Computed values

With DFT (r2SCAN), we obtain for an isolated sheet of vulcanite copper(II) telluride (Pmmn, no. 59) (4 layers) a workfunction of 4.66 eV.

With vdW-DF2, we obtain for the (001) surface of Mo2Fe (Fmmm) (19.3 Å film) a workfunction of 4.71 eV.

With DFT-PBE, we obtain for the (110) facet of TiZr2N3 (I4/mmm, no. 139) (9.0 Å film) a workfunction of 2.29 eV.

With DFT-PBE, we obtain for the (101) facet of tetragonal Ba-122 (I4/mmm, no. 139) (11.4 Å film) (remark: doubtful) a workfunction of 4.10 eV. Experiment gives BaFe2As2 (122-type iron arsenide, I4/mmm) a work function of 1.8 eV ((001) face, photoemission spectroscopy).

With optB88-vdW, we obtain for the (10-11) surface of GeBi2Se2Te2 (R-3m) (10.7 Å film) (remark: doubtful) a workfunction of 4.70 eV.

With vdW-DF-cx, we obtain for the (101) facet of HgCuZr4 (P4/mmm, no. 123) (6.2 Å film) a workfunction of 2.78 eV.

With DFT (r2SCAN), we obtain for the (100) facet of ReGe2 (C2/m, no. 12) (8.0 Å film) a workfunction of 4.75 eV.

Calculations on the (110) facet of ZnCuAgPt (Pmm2, no. 25) (4.5 Å film) with optB86b-vdW (remark: doubtful: the k-mesh, or the interpolation on it, may be too coarse) yield a workfunction of 5.00 eV.

Calculations on the (010) facet of WMoSi4 (Cmmm, no. 65) (11.7 Å film) with DFT-PBEsol yield a workfunction of 4.49 eV.

Calculations on the (010) facet of NbTiO4 (Cmmm, no. 65) (13.5 Å film) with DFT-PBE yield a workfunction of 4.56 eV.

With DFT-PBE, we obtain for the (100) surface of CoNiGeSi (P21) (13.7 Å film) a workfunction of 4.58 eV.

Calculations on the (100) facet of D022 Pd3Ta (I4/mmm, no. 139) (5.9 Å film) with DFT-PBE yield a workfunction of 4.58 eV.

With DFT-PBEsol, we obtain for the (001) facet of iron orthotantalate (P21/c, no. 14) (10.2 Å film) (remark: not the ground state) a workfunction of 5.76 eV.

Calculations on an isolated sheet of titanium(III) oxybromide (Pmmn, no. 59) (2 layers) with r²SCAN+rVV10 yield a workfunction of 4.85 eV.

With DFT-PBE, we obtain for a (11-20)-cut slab of nickel monotelluride (about 8 Å thick, with S for the outermost Te) a workfunction of 5.11 eV.

Calculations on a (11-20) film of LaGa2 (about 8 Å thick, with Si for the outermost Ga) with DFT-PBEsol yield a workfunction of 3.90 eV.

With DFT (LDA), we obtain for the (110) surface of Fe3Si (Fm-3m) (7.8 Å film) a workfunction of 5.13 eV.

With DFT-PBEsol, we obtain for the (10-11) facet of SnSb2S2Te2 (R-3m, no. 166) (10.6 Å film) a workfunction of 4.43 eV.

With rev-vdW-DF2, we obtain for an isolated sheet of SnNbS2Se2 (Pm, no. 6) (3 layers) (remark: doubtful) a workfunction of 5.56 eV.

Calculations on the (111) facet of L12 SnPd3 (13.8 Å film) with hybrid DFT (HSE06) yield a workfunction of 4.78 eV.

Calculations on a sheet of TiSeTe (P3m1) (1 layer) with DFT (LDA) yield a workfunction of 5.07 eV.

With revPBE, we obtain for a (11-20)-cut slab of CdAg (about 8 Å thick, with Zn for the outermost Ag) a workfunction of 3.46 eV.

With DFT (r2SCAN), we obtain for the (0001) facet of TaSi (P63/mmc, no. 194) (14.8 Å film) a workfunction of 4.84 eV.

Calculations on the (110) surface of Fe2CoNiB2 (Fmm2) (3.6 Å film) with DFT-PBEsol yield a workfunction of 4.56 eV.

With DFT-PBEsol, we obtain for the (10-10) facet of InSc2 (P63/mmc, no. 194) (13.0 Å film) a workfunction of 3.78 eV.

With DFT-PBEsol, we obtain for the (100) facet of AlIn2NSb2 (I-4m2, no. 119) (8.2 Å film) a workfunction of 4.24 eV.

Calculations on the (110) surface of Li2AgIn (F-43m) (11.5 Å film) with DFT-PBEsol yield a workfunction of 3.92 eV.

Calculations on an isolated sheet of InSbTe3 with DFT (LDA) (remark: doubtful) yield a workfunction of 5.28 eV.

Calculations on the (101) facet of Pb2Rh (I4/mcm, no. 140) (11.2 Å film) with DFT-PBE yield a workfunction of 3.98 eV.

With DFT-PBEsol, we obtain for the (110) facet of WVTaSi6 (I4mm, no. 107) (6.8 Å film) a workfunction of 4.28 eV.

With DFT-PBEsol, we obtain for the (11-20) facet of ZrHfSe4 (R-3m, no. 166) (9.9 Å film) a workfunction of 4.94 eV.

With RPBE, we obtain for a (100)-cut slab of CoIrGeSi (about 14 Å thick (on the ordered crystal's own axes)) a workfunction of 4.45 eV.